Simulation summary

crystal & symmetry & case & lab value & functional & remark & result \\
\hline
wurtzite MgO & - & - & MgO (Fm-3m): volume = 9.34 Å³/atom (diffraction) & r²SCAN & - & volume 12 Å³/atom \\
Pt2AuCu3 & P4/mmm & - & - & optPBE-vdW & without LO-TO splitting & top optical phonon 192 cm-1 \\
spinel Ni2GeO4 & - & +2% biaxial strain in the (001) plane & unstrained Ni2GeO4 (cubic, Fd-3m): ordered moment = 2.2 μB (for Ni, 4.2 K) & HSE & - & largest spin moment on one atom 1.742 μB; energy relative to the unstrained cell 7.617 meV/atom; mean in-plane stress, positive in tension 5.958 GPa \\
Ag2GeTe3 & #8 & - & - & HSE12+SOC & - & density of states within about 0.4 eV of the Fermi level 0.093 states/eV per atom \\